Calculated properties

| Compound | Symmetry | Case | Method | Remark | Result | observed |
|---|---|---|---|---|---|---|
| Ga2BAs3 | I-4m2 | -1.5% biaxial strain in the (001) plane | DFT (PBEsol) | - | volume 19.0 Å³ per atom | - |
| Sr2CuO2Cl | R-3m, No. 166 | - | DFT-LDA | - | volume 19.9 Å³ per atom | Sr2CuO2Cl (P3121): volume 21.34 Å³/atom (diffraction) |
| CdGa4As4Se | R3m, No. 160 | - | vdW-DF3-opt1 | doubtful: the gap is so narrow that the bands may be crossed or inverted | theoretical smallest direct gap 0.132 eV | - |
| RbBaP | P63/mmc, No. 194 | - | MACE-MPA-0 (machine-learned potential) | - | volume 33.0 Å³ per atom | - |
| TiRhGe | P63/mmc, No. 194 | - | DFT-LDA | - | density of states within about 0.2 eV of the Fermi level 0.647 states/eV per atom | - |
| Sn2SeTe | Pmm2, No. 25 | - | PET-OMat-S (machine-learned potential) | - | volume 31.0 Å³ per atom | - |
| BaAg2TiF8 | P2/m, No. 10 | +1.5% biaxial strain in the (100) plane | DFT (PBEsol) | - | volume 15.9 Å³ per atom | - |
| 1T-CrTe2 | P-3m1 | - | rVV10 | - | net magnetic moment 0.82 μB per atom | saturation moment per atom 0.7 μB (magnetisation) |
| orthorhombic tridymite (silicon dioxide) | C2221, No. 20 | -1% uniaxial strain along [001] | non-SCC DFTB (tight binding) | - | volume 13.7 Å³ per atom | unstrained SiO2 (C2221): volume 15.08 Å³/atom (diffraction) |
| PtZnAgSb | F-43m, No. 216 | - | r2SCAN meta-GGA | - | volume 17.9 Å³ per atom | - |
| Ga3AsBi2 | Cmc21, No. 36 | - | TASK | - | density of states within about 0.4 eV of the Fermi level 0.028 states/eV per atom | - |
| MgScZr2N | P4/mmm, No. 123 | on the lattice of MgScTi2N | DFT-LDA | - | density of states within about 0.2 eV of the Fermi level 0.463 states/eV per atom | - |
| WC-type hafnium monosulfide | - | - | TM | - | volume 16.8 Å³ per atom | - |
| In2BBi3 | Cm, No. 8 | - | optB88-vdW | - | density of states within about 0.2 eV of the Fermi level 0.518 states/eV per atom | - |
| FeCu2Zn4 | I4/mmm, No. 139 | - | PBEsol+DMFT | - | largest lasting moment of a d shell in the paramagnet 1.637 μB; largest instantaneous moment of a d shell 2.088 μB; mass enhancement of the quasiparticles 3.679 | - |
| Cd3Zn2Se2S2Te | Imm2, No. 44 | - | optB88-vdW | doubtful: the gap is so narrow that the bands may be inverted | hole mass (harmonic mean over directions) 0.190 m_e | - |
| LaSeO3F | P-1, No. 2 | -1.5% uniaxial strain along [001] | r2SCAN meta-GGA | without LO-TO splitting | highest zone-center phonon frequency 853 cm⁻¹ | - |
| Pt2CuIn | I4/mmm | - | DFT (PBEsol) | - | formation energy -0.37 eV per atom | - |
| KGeSb | P3m1, No. 156 | - | r2SCAN meta-GGA | - | hole mass (harmonic mean over directions) 0.248 m_e | - |
| V3Ru | Cmcm, No. 63 | on the lattice of Ti3Ru | DFT (PBEsol) | - | resistivity at 300 K 19.7 μΩ cm | - |
| Ti2TaW5 | C2/m, No. 12 | - | HSE06 hybrid DFT | - | theoretical band gap 0.00 eV | - |
| TiTa2W3 | P-3m1, No. 164 | - | r2SCAN+SOC | - | formation energy -0.03 eV per atom | - |
| AgZnInTe2Se | P1 | - | PET-OMAD-S (machine-learned potential) | - | transverse speed of sound in a polycrystal 1.681 km/s; elastic Debye temperature 182.2 K | - |
| NiPtAl2 | Fm-3m, No. 225 | - | DFT (PBEsol) | - | resistivity at 300 K 10.1 μΩ cm | - |